{"formula": "Ca2YRuO6", "sg": "C2/m", "case": "in the Ca2ScRuO6 lattice", "xc": "HSE", "maximum spin magnetic moment on a single atom [μB]": 2.189}
{"formula": "BeMg3S2Te2", "sg": "R3m", "xc": "GGA-PBEsol", "remark": "without LO-TO splitting", "ω_max(Γ) [1/cm]": 570}
{"formula": "BaAg2GeS3Se", "sg": "P21", "case": "-2% biaxial strain parallel to (100)", "xc": "GGA-PBEsol", "strain energy E_s [meV per atom]": 3.754, "avg. in-plane stress (+ = tension) [GPa]": -1.206}
{"formula": "Pt7Al", "sg": "Fm-3m", "xc": "DFT-LDA", "remark": "doubtful", "mean density of states in a window of roughly ±0.2 eV centred on E_F [states/eV per atom]": 1.046}
{"formula": "C5H5FIN", "sg": "P21/m", "xc": "r2SCAN+D4", "computed minimum direct band gap [eV]": 2.339}
{"formula": "Mn3Sn2", "sg": "Pnma", "case": "+5.4% shear strain between [100] and [010]", "xc": "DFT-LDA", "mean density of states in a window of roughly ±0.4 eV centred on E_F [states/eV per atom]": 1.106, "electron spin polarization in an energy window around E_F [%]": 4.81, "maximum spin magnetic moment on a single atom [μB]": 2.255, "lab value": "unstrained Mn3Sn2 (Pnma): ordered moment = 3 μB (powder, for Mn, neutron diffraction at low temperature)"}
{"formula": "inverse Heusler Mn2CoAl", "sg": "F-43m", "xc": "HSE", "remark": "doubtful", "maximum spin magnetic moment on a single atom [μB]": 3.722}
{"formula": "Zr3Si3N8", "sg": "R3", "xc": "r²SCAN", "cell parameter a [Å]": 9.243, "length of lattice vector c [Å]": 6.717, "ρ_calc [g/cm3]": 4.711, "mean nearest-neighbour (NN) spacing [Å]": 1.802}
{"formula": "MnCo3Fe2Ni2", "sg": "P-4m2", "case": "on the lattice of MnCo3Pt2Ni2", "xc": "HSE12s", "mean density of states in a window of roughly ±0.2 eV centred on E_F [states/eV per atom]": 0.393, "electron spin polarization in an energy window around E_F [%]": -36.59, "maximum spin magnetic moment on a single atom [μB]": 4.118}
{"formula": "La3Zn2Ga4", "sg": "C2/m", "xc": "SevenNet-0 (machine-learned potential)", "E_f [eV atom⁻¹]": -0.61}
{"formula": "RbPtO6I", "sg": "P312", "xc": "MACE-MPA-0 (machine-learned potential)", "G_VRH [GPa]": 20.37, "E_VRH [GPa]": 53.03, "elastic stiffness c11 [GPa]": 118.2, "elastic stiffness c12 [GPa]": 48.23, "elastic stiffness c13 [GPa]": 25.65, "elastic stiffness c33 [GPa]": 38.94}
{"formula": "InB4P2As3", "sg": "Imm2", "xc": "DFT-LDA", "remark": "doubtful: it includes the strain energy of another functional's geometry", "E_f [eV atom⁻¹]": 0.00}
{"formula": "Cd4Hg3S6Se", "sg": "R3m", "xc": "HSE", "computed band gap E_g [eV]": 0.94}
{"formula": "DyNi2Pb", "sg": "Fm-3m", "xc": "TM", "net magnetic moment μ [μ_B/atom]": 1.26}
{"formula": "Pb4HgSe5", "sg": "I4/mmm", "xc": "GGA-PBEsol", "mean density of states in a window of roughly ±0.2 eV centred on E_F [states/eV per atom]": 0.089}
{"formula": "InMnVCl6", "sg": "P312", "xc": "GGA-PBEsol", "E_f [eV atom⁻¹]": -1.10}